Calculated properties

When HfTi2S6 (P-31m, No. 162) ((0001) biaxial strain, ε = -0.5%) is calculated with r2SCAN+D3(BJ), the atomic volume is 20 Å3/atom.
When Hf2NbAs (P4/mmm) is calculated with rVV10, the atomic volume is 20 Å3/atom.
When ordered Al0.5In0.5P0.25As0.25Sb0.5 (Fmm2, No. 42) (-1% strain applied along the [100] axis) is calculated with r2SCAN+D3(BJ), the atomic volume is 27 Å3/atom.
When Cd2Zn (C2/m, No. 12) is calculated with PBEsol, the atomic volume is 19 Å3/atom.
We ran HSE06 on chalcopyrite AgAlS2 ((110) biaxial strain, ε = +1.2%) and found that its atomic volume is 22 Å3/atom. As measured, unstrained AgAlS2 (I-42d) has a volume of 20.80 Å³/atom (diffraction).
When TiAuZnAl (F-43m, No. 216) is calculated with PBEsol, the atomic volume is 16 Å3/atom.
When TiIrRhPt (Pmmm) is calculated with r2SCAN+SOC, the atomic volume is 14 Å3/atom.
We ran PET-OMAD-S (machine-learned potential) on InGa2P3 (C2/m, No. 12) and found that its atomic volume is 22 Å3/atom.
We ran HSE06 on PdPtAgZn (I4/mmm) and found that its atomic volume is 15 Å3/atom.
We ran r2SCAN+SOC on TaWTi (Amm2) and found that its atomic volume is 17 Å3/atom.
We ran PBEsol on Mn3Zn2Al (Cmmm) and found that its atomic volume is 13 Å3/atom.
We ran HSEsol on LuWO4 (P2/c, No. 13) (under an applied pressure of 20 GPa) and found that its atomic volume is 11 Å3/atom.